vdW-DF-cx gives Li2CuTlAs2 (R3m) (under an applied pressure of 10 GPa) a density of states within about 0.2 eV of the Fermi level of 0.105 states/eV per atom.
PBE gives PbSnGe2 (P-4m2) a density of states within about 0.2 eV of the Fermi level of 0.120 states/eV per atom.
r²SCAN gives BePbAs2 (R3m) (uniaxial strain ∥ [11-20]: -3.6%) a density of states within about 0.2 eV of the Fermi level of 0.108 states/eV per atom.
PBE predicts that B2 CoAl (Pm-3m) has a density of states within about 0.2 eV of the Fermi level of 0.430 states/eV per atom, a mean Fermi velocity of 2.838 10⁵ m/s, a shear modulus (Hill average) of 109.7 GPa, a Young's modulus (Hill average) of 273.5 GPa, an elastic constant C11 of 280.5 GPa and an elastic constant C12 of 130.0 GPa. In experiments on CoAl (Pm-3m), the Young's modulus is 300 GPa.
r²SCAN predicts that W (Im-3m) has a density of states within about 0.2 eV of the Fermi level of 0.391 states/eV per atom, a mean Fermi velocity of 8.431 10⁵ m/s, a shear modulus (Hill average) of 159.9 GPa, a Young's modulus (Hill average) of 411.3 GPa, an elastic constant C11 of 551.0 GPa and an elastic constant C12 of 205.1 GPa. In the lab, it shows a shear modulus of 162.4 GPa (polycrystal, ultrasonic interferometry with X-ray diffraction), a Young's modulus of 405 GPa (293 K), a C11 of 523 GPa (cubic, single crystal, 298 K, adiabatic) and a C12 of 198 GPa (cubic, single crystal, 293 K).
PBEsol gives Nb2C (P-3m1) (-0.5% biaxial strain in the (0001) plane) a density of states within about 0.2 eV of the Fermi level of 0.465 states/eV per atom, an energy relative to the unstrained cell of 1.052 meV/atom and a mean in-plane stress, positive in tension of -2.523 GPa.
PBE+D3(BJ) predicts that TiVS2Se2 (P3m1) (remark: doubtful) has a density of states within about 0.2 eV of the Fermi level of 0.303 states/eV per atom and a spin polarisation near the Fermi level of -33.45 %.
r²SCAN gives Ta2Nb3As5 (C2/m) a density of states within about 0.2 eV of the Fermi level of 0.544 states/eV per atom.
WC gives NbAg (P4/mmm) a density of states within about 0.2 eV of the Fermi level of 0.988 states/eV per atom and a mean Fermi velocity of 5.112 10⁵ m/s.
r²SCAN gives Nd2VCrO6 (P4/mmm) (at 8 GPa) a density of states within about 0.2 eV of the Fermi level of 0.622 states/eV per atom, a spin polarisation near the Fermi level of 100 % and a largest spin moment on one atom of 2.923 μB.
PBE gives Ta2N (P63/mmc) (fixed Re2N cell) a density of states within about 0.2 eV of the Fermi level of 0.438 states/eV per atom.
RPBE gives Li2AgSn (F-43m) a density of states within about 0.2 eV of the Fermi level of 0.282 states/eV per atom and a mean Fermi velocity of 9.776 10⁵ m/s.
r²SCAN predicts that Ta2Si (I4/mcm) has a density of states within about 0.2 eV of the Fermi level of 0.535 states/eV per atom.
r²SCAN gives TaNbMoP3 (P3m1) a density of states within about 0.2 eV of the Fermi level of 0.365 states/eV per atom.
rev-vdW-DF2 predicts that Sn2Cd2SSe3 (Pm) (fixed Sn2Ge2SSe3 cell) has a density of states within about 0.2 eV of the Fermi level of 0.086 states/eV per atom.
PBEsol gives orthorhombic OsB2 (under an applied pressure of 8 GPa) a density of states within about 0.2 eV of the Fermi level of 0.201 states/eV per atom.
PBE gives Pt2Co2SiGe3 (Pm) (remark: doubtful) a density of states within about 0.2 eV of the Fermi level of 0.242 states/eV per atom.
PBE predicts that half-Heusler LuPtBi (F-43m) has a density of states within about 0.2 eV of the Fermi level of 0.062 states/eV per atom.
LDA predicts that AgAlTe2 (Amm2) (under an applied pressure of 2 GPa) has a density of states within about 0.2 eV of the Fermi level of 0.235 states/eV per atom and a mean Fermi velocity of 9.249 10⁵ m/s.
r²SCAN predicts that Tl3CeF6 (Fm-3m) has a density of states within about 0.2 eV of the Fermi level of 0.393 states/eV per atom, a spin polarisation near the Fermi level of 67.43 % and a largest spin moment on one atom of 0.775 μB.
r²SCAN predicts that HfTiSe2Te2 (P2/m) (remark: doubtful) has a density of states within about 0.2 eV of the Fermi level of 0.196 states/eV per atom.
PBE predicts that NbN (Fm-3m) (remark: doubtful) has a density of states within about 0.2 eV of the Fermi level of 0.435 states/eV per atom.
PW91 gives Mg2Pb (Fm-3m) ([001] axis strained by +3%, remaining dimensions unchanged) a density of states within about 0.2 eV of the Fermi level of 0.116 states/eV per atom, an energy relative to the unstrained cell of 4.426 meV/atom and a uniaxial stress, positive in tension of 1.487 GPa.
PBE gives MoReTe4 (P-6m2) a density of states within about 0.2 eV of the Fermi level of 0.583 states/eV per atom.
r²SCAN gives WC-type MoP a density of states within about 0.2 eV of the Fermi level of 0.371 states/eV per atom and a mean Fermi velocity of 6.422 10⁵ m/s.
PBEsol gives In4NP2Sb (P-4m2) (sheared by +2.25% between the [001] and [100] axes) (remark: doubtful) a density of states within about 0.2 eV of the Fermi level of 0.088 states/eV per atom.
RPBE predicts that FeB-type HfSi (biaxially strained by +1.2% in the (100) plane) has a density of states within about 0.2 eV of the Fermi level of 0.217 states/eV per atom.
PBE predicts that a 2D sheet of Zr2Sn2SSe7 has a density of states within about 0.2 eV of the Fermi level of 0.194 states/eV per atom.
LDA gives VSnS4 (Cmmm) (under an applied pressure of 2 GPa) a density of states within about 0.2 eV of the Fermi level of 0.470 states/eV per atom, a spin polarisation near the Fermi level of 51.41 % and a largest spin moment on one atom of 0.857 μB.
rev-vdW-DF2 gives HfZrCN (P2/m) (uniaxial strain ∥ [001]: -1.5%) a density of states within about 0.2 eV of the Fermi level of 0.250 states/eV per atom, an energy relative to the unstrained cell of 3.905 meV/atom and a uniaxial stress, positive in tension of -6.600 GPa.
PBE predicts that Pb2HfNbO6 (P4/mmm) has a density of states within about 0.2 eV of the Fermi level of 0.367 states/eV per atom.
PBE+SOC predicts that Ag2CuSb (Pmm2) has a density of states within about 0.2 eV of the Fermi level of 0.251 states/eV per atom.